First-principles data

Compound  Space group  Case  measured  Theory  Remark  Result
wurtzite MgO  P63mc  (11-20) surface, 9.9 Å film  bulk MgO (magnesia, Fm-3m): band gap 7.8 eV  LDA  -  calculated smallest valence-to-conduction band gap at the same k-point 3.060 eV
Sr2MgIn3Ag2  I4mm  -  -  MACE-MPA-0 (machine-learned potential)  -  ΔHf -0.2 eV/atom
diamond (carbon)  -  (110) surface, hydrogen-terminated film, 6.3 Å thick  -  BLYP  -  excess energy per unit surface area vs. the bulk and free H2 molecules -0.911 J/m2
Cd5SeTe4  R3m  (010) surface, 4.6 Å film  -  PBE  -  CBM depth below vacuum 3.6 eV
ScCuSi  P31m, trigonal  neutral Cu-on-Sc antisite defect, cell size N_atoms = 27  -  LDA  -  density of states N(E) averaged over approximately EF ± 0.4 eV 0.332 states/eV per atom
TiSnS4  C2/m  sheet, 1 layer  -  PET-MAD-S 1.6 (machine-learned potential)  doubtful: it includes the strain energy of another functional's geometry  ΔHf -1.0 eV/atom
GaS  R-3m  sheet, 1 layer  -  rVV10  -  cleavage energy Ecl 0.3 J/m2
face-centered cubic platinum  -  -  plasma energy 5.15 eV (Drude fit by eye to infrared optical constants)  r2SCAN  -  Drude ħω_p (rms average over x, y and z) 8.815 eV; orientationally averaged ρλ figure of merit 3.602 10⁻¹⁶ Ω m²
In3Al2GaSe6  -  2D sheet  -  PBEsol  doubtful  CBM depth below vacuum 4.3 eV
rock-salt caesium hydride  Fm-3m, cubic  -  -  PBEsol  -  direction-averaged optical dielectric constant 3.294
MgZnSe2(11-20) surface  R3m, rhombohedral  12.2 Å thick  -  PBEsol+D3(BJ)  doubtful: it includes the strain energy of another functional's geometry  specific surface energy 0.7 J/m2
1T-titanium(IV) selenide  -  2D sheet, 1L  -  PBEsol  -  work function Φ 5.4 eV
ZrW3O8  P1, triclinic  -  -  PBE  doubtful: the cell and its end members may not have kept one structure  energy of mixing ΔE_mix (reference states: ZrO2 and WO2, both in space group P21/c) 62.81 meV atom⁻¹
Al3P2As(100) surface  I-4m2, tetragonal  9.9 Å thick  -  r2SCAN+D3(BJ)  doubtful: it includes the strain energy of another functional's geometry  specific surface energy 1.1 J/m2
NaLiBa2Ca4N2  Amm2, orthorhombic  -  -  PBE  doubtful: it includes the strain energy of another functional's geometry  energy of mixing ΔE_mix (reference states: NaLiBa6N2 and NaLiCa6N2, both in space group P-6m2) 12.63 meV atom⁻¹
HfW2GeO8  Immm  -  -  vdW-DF-cx  -  ΔHf -2.4 eV/atom